Computed values

[LDA] matlockite-type bismuth oxybromide: cell volume per atom = 20 Å^3/atom [experiment: volume = 20.64 Å³/atom (diffraction)]
[PBEsol] MgCdTe2 (R3m), (11-20) surface, 6.9 Å film: E_vac − E_CBM = 3.6 eV
[PBE] Ti2GeSi3 (C2), (100) surface, 6.3 Å film (remark: doubtful: it includes the strain energy of another functional's geometry): surface formation energy = 1.7 J m-2
[PBEsol] titanium aluminide (P-6m2, No. 187), (11-20) facet, t_film = 5.8 Å: work function φ = 3.1 eV